Computed values

HSE06 gives La2 Ni17 [R-3m] (lattice fixed to that of La2Fe17) a net magnetization of 0.55 μB per atom. In the lab, H4FeO2Cl2 (C2/m) shows a saturation moment per atom of 0.4722 μB (in a saturating field, 4 K, static-field magnetization). PBEsol gives rokühnite (H4FeO2Cl2) a net magnetization of 0.44 μB per atom. r²SCAN gives Cr2 Mg1 O6 Ta1 [R3] (remark: doubtful: the run may have ended in a false, metastable or unconverged electronic or spin state) a net magnetization of 0.50 μB per atom. r²SCAN predicts that Mg1 O3 V1 [Cmcm] has a net magnetization of 0.20 μB per atom. rev-vdW-DF2 gives Nb2 S4 Te2 V1 [P3m1] a net magnetization of 0.12 μB per atom. LDA gives Co2 Mn13 [C2/m] (at a pressure of 7.5 GPa) a net magnetization of 0.00 μB per atom. PBEsol predicts that Sr2FeZnO6 [Fm-3m] has a net magnetization of 0.40 μB per atom. mBEEF gives RbPrS2 [R-3m] a net magnetization of 0.50 μB per atom. TM gives Li9Mg2CoO3 [P-3m1] a net magnetization of 0.09 μB per atom. HISS gives Ti4CrN4 [I4/m] (+1.2% biaxial strain in the (001) plane) a net magnetization of 0.28 μB per atom. Measurements on Fe0.5Ni0.5 (alloy, Fm-3m) find a saturation moment per atom of 1.56 μB (single crystal, 300 K, disordered, volume magnetization). r2SCAN+SOC predicts that L10 NiFe [P4/mmm] has a net magnetization of 1.72 μB per atom. PBEsol gives Fe3 Ni5 [P4/mmm] a net magnetization of 1.32 μB per atom. PBEsol predicts that Cl6 Fe1 K1 Y1 [P312] has a net magnetization of 0.44 μB per atom. WC gives Ag2 Cr3 S8 Ta1 [R-3m] (up-up-down spin configuration) a net magnetization of 0.21 μB per atom. HSE06 gives Ag6 Bi1 Co3 Sn2 [P3m1] (remark: doubtful) a net magnetization of 0.51 μB per atom. rMGGAC predicts that Mn3PbGe2 [P6/mmm] has a net magnetization of 1.32 μB per atom. HSE12s gives Co3 Mn3 Ni2 [Immm] (+2% (100) biaxial strain) a net magnetization of 2.26 μB per atom. PBEsol predicts that Co2 Pd3 Pt4 [C2/m] has a net magnetization of 0.69 μB per atom. OFR2 gives TiCoPtAl [F-43m] a net magnetization of 0.50 μB per atom. PBEsol+SOC predicts that Cu2VAlO4 [P-3m1] has a net magnetization of 0.23 μB per atom. AM05 gives Co3 Pt1 [I4/mmm] (-4.5% uniaxial strain parallel to [001]) a net magnetization of 1.41 μB per atom. HSE06 predicts that Co2AlSi [Fm-3m] (spins alternating (001) planes) has a net magnetization of 0.00 μB per atom. r2SCAN+rVV10 gives Fe2 Ge3 Mn1 [Cmmm] a net magnetization of 1.05 μB per atom. r²SCAN gives Ga2 Mn1 O8 Sb1 [Cmmm] (at a pressure of 5 GPa) a net magnetization of 0.17 μB per atom.